Calculated properties

Calculations on Ba2Lu2O5 (space group No. 123) (at 8 GPa) with r2SCAN-L yield a computed VBM–CBM gap of 2.02 eV.

With rVV10, we obtain for beta-gold monoselenide (+1% uniaxial strain along [001]) an atomic volume of 24.3 Å3/atom. Experimentally, unstrained AuSe (C2/m) has a volume of 23.02 Å³/atom (diffraction).

Calculations on Ba3Ti2O7 (space group Fmm2) (-1.5% uniaxial strain along [010]) with r²SCAN yield a unit-cell parameter a of 5.727 Å, a lattice parameter b of 20.92 Å, a unit-cell parameter c of 5.750 Å, a ρ of 5.976 g/cc, an average distance from each atom to its closest neighbor of 2.110 Å and a minimum distance from Ba to its nearest neighbors of 2.704 Å.

With GGA-PBEsol, we obtain for I6K2LaRb (space group No. 146) (remark: doubtful) a computed VBM–CBM gap of 3.37 eV.

With GW (G₀W₀@r2SCAN), we obtain for Ag3F7Si (space group No. 8) a computed lowest direct band-gap energy E_dir of 3.986 eV.

With r²SCAN, we obtain for epsilon-tantalum nitride (space group No. 189) (-1.6% biaxial strain in the (0001) plane) a unit-cell parameter a of 5.118 Å, a unit-cell parameter c of 2.932 Å, a ρ of 14.60 g/cc, an average distance from each atom to its closest neighbor of 2.063 Å, a minimum distance from Ta to its nearest neighbors of 2.019 Å and a longest Ta–neighbour distance in the first coordination sphere of 2.150 Å. As measured, unstrained TaN (ε, hexagonal, P-62m) has a = 5.191, c = 2.906 Å and a density of 13800 kg/m³.

With DFT-LDA, we obtain for chalcopyrite lithium aluminum telluride an atomic volume of 28.7 Å3/atom.

With SG4, we obtain for chalcopyrite CdSb2Sn (+2.4% biaxial strain in the (100) plane) (remark: doubtful: differences from other cells or methods may come from unequal k-meshes, smearings or other settings; without LO-TO splitting) an ω_max(Γ) of 175 cm⁻¹.

Calculations on BiBrCa2 (space group No. 166) with r²SCAN yield an electron effective mass of 0.24 m_0.

Calculations on AlCa2NbO6 (space group No. 87) with r²SCAN (remark: doubtful) yield a hole effective mass (harmonic mean over directions) of 1.776 m_0.

Calculations on C4MoTa2W (space group No. 25) with DFT-LDA yield an electronic DOS in a window of about ±0.2 eV centered on the Fermi energy of 0.540 states/eV per atom.

With r2SCAN+SOC, we obtain for N6Ti5Zr (space group No. 123) an electronic DOS in a window of about ±0.4 eV centered on the Fermi energy of 0.402 states/eV per atom.

With DFT-LDA, we obtain for LuSnSbO6 (space group P312) (remark: doubtful) a hole effective mass (harmonic mean over directions) of 2.874 m_0.

With optB86b-vdW, we obtain for CuNi4Ta (space group No. 216) a formation energy of -0.22 eV per atom.

Calculations on Li7O6Ta (space group No. 146) (+2.4% uniaxial strain along [0001]) with GW (G₀W₀@PBE) yield a computed VBM–CBM gap of 6.67 eV.

With r2SCAN+D3(BJ), we obtain for In4S3Se (space group No. 8) an atomic volume of 27.3 Å3/atom.

Calculations on SbTiY (space group No. 129) with HSE yield a lowest optical phonon frequency at Γ (imaginary shown as negative) of 90.70 cm⁻¹.

With GGA-PBEsol, we obtain for CrIr3 (space group No. 221) (-1.5% biaxial strain in the (110) plane) a computed VBM–CBM gap of 0.00 eV.

With GGA-PBEsol, we obtain for AgSn (space group No. 63) an electronic DOS in a window of about ±0.2 eV centered on the Fermi energy of 0.367 states/eV per atom, an isotropically averaged Drude plasma energy of 7.444 eV and an orientation-averaged ρλ product of 10.56 10⁻¹⁶ Ω m².

Calculations on AuPd3W2 (space group No. 25) with WC yield a computed VBM–CBM gap of 0.00 eV.

Calculations on CoIrNbRu (space group No. 47) (-0.8% biaxial strain in the (001) plane) with rMS-RPBEl yield an atomic volume of 13.6 Å3/atom.

With HSE03, we obtain for Mo3Mn (space group Cmmm) a computed VBM–CBM gap of 0.00 eV.

Calculations on AlGa3Mg2O8 (space group No. 166) (+4.5% shear strain between [11-20] and [1-100]) with r²SCAN yield a total energy per atom referenced to zero strain of 6.548 meV per atom and a stress in shear of 4.598 GPa.

Calculations on SrMgAgSn2 (space group I-4m2) with AM05 yield a formation energy of -0.43 eV per atom.